α-BeCl2 (space group Ibam); r2SCANh; theoretical energy band gap: 7.93 eV
rock-salt TiN (space group Fm-3m); PBE+D3 (remark: the same as its TO mode, since it is a metal in this method); Γ-point LO phonon wavenumber: 538 cm^-1
CuSiO3·H2O (space group R-3); HSEsol; cell volume per atom: 9.7 Å³ per atom; vs measured: volume = 9.92 Å³/atom (diffraction)
kyawthuite (BiSbO4) (space group C2/c); r2SCAN+rVV10; theoretical energy band gap: 3.48 eV
beta-lead(IV) oxide (space group P4_2/mnm, tetragonal); AM05; cell volume per atom: 14.3 Å³ per atom; vs measured: volume = 13.87 Å³/atom (diffraction)
rocksalt strontium telluride (space group Fm-3m, cubic); DFT (PBEsol); E_f: -1.74 eV/atom
CsGdZnTe3 (space group Cmcm, orthorhombic); r2SCANh; cell length a: 4.461 Å; b lattice parameter: 17.017 Å; lattice parameter c: 11.830 Å; vs measured: a = 4.416, b = 16.715, c = 11.699 Å (153 K, diffraction, on the paper's own axes)
europium oxysulfate (Eu2O2(SO4)) (space group C2/c, monoclinic); r2SCAN meta-GGA; spin magnetic moment μS on the europium atom: 5.98 μ_B; spin magnetic moment μS on the oxygen atom: 0.16 μ_B
BaFeF4 (space group Cmc2_1, orthorhombic); revPBE; spin magnetic moment μS on the iron atom: 3.31 μ_B; vs measured: ordered moment = 4.1 μB (for Fe, 4.2 K)
demicheleite-(Cl) (bismuth sulfide chloride) (space group Pnma, orthorhombic); BEEF-vdW; cell volume per atom: 29.6 Å³ per atom; vs measured: volume = 25.33 Å³/atom (diffraction)
La3Se4 (space group I-43d); BLYP; cell volume per atom: 28.8 Å³ per atom; vs measured: volume = 26.56 Å³/atom (diffraction)
tetragonal TlInTe2 (space group I4/mcm); revPBE; E_f: -0.39 eV/atom
A15 V3Sn (space group Pm-3n); B3LYP; theoretical energy band gap: 0.48 eV; vs measured: band gap = 0 eV (a metal, no gap)
wolframite indium tantalate; r2SCAN+D4; elastic stiffness constant C33: 316 GPa; elastic stiffness constant C44: 79.8 GPa; elastic stiffness constant C66: 77.2 GPa
Mg10Si3O14(OH)4 (space group Pnn2, orthorhombic); r2SCAN meta-GGA; theoretical direct band gap: 6.13 eV
rhenium tetraboride (ReB4) (space group P6_3/mmc, hexagonal); r2SCAN meta-GGA; cell volume per atom: 8.0 Å³ per atom